{"formula": "B₆O₂₃Si₇", "sg": "Ima2", "xc": "hybrid DFT (HSE06)", "volume [Å³ per atom]": 24.5}
{"formula": "nickel metaborate (NiB₂O₄)", "sg": "C2/c", "xc": "r2SCAN+U", "bulk modulus [GPa]": 211}
{"formula": "FeRbS₄V", "sg": "I4̄", "xc": "DFT (r2SCAN)", "magnetic moment [μB per atom]": 0.00}
{"formula": "GdLiO₂", "sg": "R3̄m", "xc": "DFT (r2SCAN)", "density [g/cm³]": 6.41, "energy above competing phases [meV/atom]": 127, "cohesive energy [eV/atom]": 5.77}
{"formula": "wurtzite aluminum nitride", "sg": "P6₃mc", "xc": "HSEsol", "computed least direct gap [eV]": 5.68, "density [g/cm³]": 3.32, "energy above competing phases [meV/atom]": -1594, "lab value": "band gap = 6.2 eV (wurtzite, 298 K), density = 3.26 g/cm³ (2H)"}
{"formula": "Pb3WO6", "sg": "R3", "xc": "vdW-DF-cx", "density [g/cm³]": 9.68, "energy above competing phases [meV/atom]": 41}
{"formula": "Mn₃MoO₆", "sg": "R3̄m", "xc": "r2SCAN+U", "magnetic moment [μB per atom]": 0.00}
{"formula": "CoFeNiO₄", "sg": "Imma", "xc": "hybrid DFT (HSE06)", "volume [Å³ per atom]": 10.2}
{"formula": "FeIY", "sg": "P4/nmm", "xc": "r2SCAN+rVV10", "volume [Å³ per atom]": 26.1}
{"formula": "F₆H₃LiMg", "sg": "R3̄m", "xc": "DFT (PBE)", "magnetic moment [μB per atom]": 0.00}
{"formula": "RhSbO4", "sg": "I41md", "xc": "DFT (r2SCAN)", "magnetic moment [μB per atom]": 0.00}
{"formula": "C₂ReU₂", "sg": "I4/mmm", "case": "NM calculation", "xc": "DFT (r2SCAN)", "density [g/cm³]": 15.28, "cohesive energy [eV/atom]": 6.91, "states at Fermi level [per eV per atom]": 0.963}
{"formula": "Mn₂P₂Sc", "sg": "I4/mmm", "xc": "DFT (r2SCAN)", "volume [Å³ per atom]": 13.6}
{"formula": "YAu4In", "sg": "F-43m", "xc": "DFT (PBE)", "density [g/cm³]": 13.24, "energy above competing phases [meV/atom]": 113, "cohesive energy [eV/atom]": 3.56, "states at Fermi level [per eV per atom]": 0.15}
{"formula": "MoSCl3", "sg": "C2/c", "xc": "r2SCAN+D4", "density [g/cm³]": 3.24, "energy above competing phases [meV/atom]": -9}
{"formula": "SiBPO6", "sg": "C2", "xc": "DFT (r2SCAN)", "formation energy [eV per atom]": -2.62}
{"formula": "Cr₅Li₄O₁₀", "sg": "R3̄m", "xc": "DFT (r2SCAN)", "remark": "the magnetic order is undecided", "largest atomic moment [μB]": 2.44, "magnetisation [T]": 0.54, "size of the spin polarisation at Fermi level [%]": 83, "lead of parallel spins over the best other order [meV per magnetic atom]": 0.0}
{"formula": "Al₈Fe₄Zr", "sg": "I4/mmm", "xc": "DFT (r2SCAN)", "magnetic moment [μB per atom]": 0.49}
{"formula": "Cr₃F₉K₂", "sg": "P1", "xc": "r2SCAN+U", "volume [Å³ per atom]": 14.3}
{"formula": "Cu3MoO6", "sg": "P1", "case": "compare: mixture", "xc": "DFT (PBE)", "volume in PBE [Å³ per atom]": 11.50, "formation energy in PBE [eV per atom]": -1.007, "largest moment on an atom in PBE [μB]": 0.39}
{"formula": "GdNi₂S", "sg": "Pnma", "xc": "DFT (r2SCAN)", "largest atomic moment [μB]": 7.10, "magnetisation [T]": 1.36, "size of the spin polarisation at Fermi level [%]": 9, "lead of parallel spins over the best other order [meV per magnetic atom]": 9}
{"formula": "bismuth selenoiodide (BiSeI)", "sg": "P4/nmm", "xc": "hybrid DFT (HSE06)", "computed band gap [eV]": 0.23, "lab value": "BiSeI (SbSI type, Pnma): band gap = 1.32 eV"}
{"formula": "lithium orthogermanate (Li₄GeO₄)", "sg": "C2/c", "xc": "DFT (r2SCAN)", "volume [Å³ per atom]": 10.9, "lab value": "Li4GeO4 (Cmcm): volume = 9.60 Å³/atom (diffraction)"}
{"formula": "B₆CsS₃", "sg": "R3̄", "xc": "DFT (PBE)", "magnetic moment [μB per atom]": 0.00}
{"formula": "AsCaHMg", "sg": "P4/nmm", "xc": "r2SCAN+rVV10", "magnetic moment [μB per atom]": 0.00}
{"formula": "FeMnSb₂", "sg": "P3̄m1", "xc": "DFT (PBE)", "magnetic moment [μB per atom]": 0.85}
{"formula": "Mg2FeH6", "sg": "Fm-3m", "xc": "DFT (r2SCAN)", "Bader charge of H [e]": -0.57}
{"formula": "manganese tetrachloride (MnCl₄)", "sg": "P2/c", "xc": "PBEsol+DMFT at 600 K, paramagnetic", "largest instantaneous local moment along one axis by DMFT [μB]": 3.35, "paramagnet's largest lasting local moment along one axis by DMFT [μB]": 3.1, "gap of the paramagnet by DMFT [eV]": 1.3}
{"formula": "potassium strontium vanadate (KSrVO₄)", "sg": "Pnma", "xc": "DD-r2SCANH with spin-orbit coupling", "excess of the least direct gap over the band gap by DD-r2SCANH [eV]": 0.00}
{"formula": "Ge₃PtY₂", "sg": "P6/mmm", "xc": "r2SCAN+rVV10", "magnetic moment [μB per atom]": 0.00}
{"formula": "monoclinic germanium arsenide", "xc": "r2SCAN+rVV10", "density [g/cm³]": 5.19, "energy above competing phases [meV/atom]": -12, "cohesive energy [eV/atom]": 3.62, "lab value": "density = 5.37 g/cm³ (SiAs type, directly measured density)"}
{"formula": "AuCl₆CuK₂", "sg": "C2/m", "xc": "HSEsol", "magnetic moment [μB per atom]": 0.00}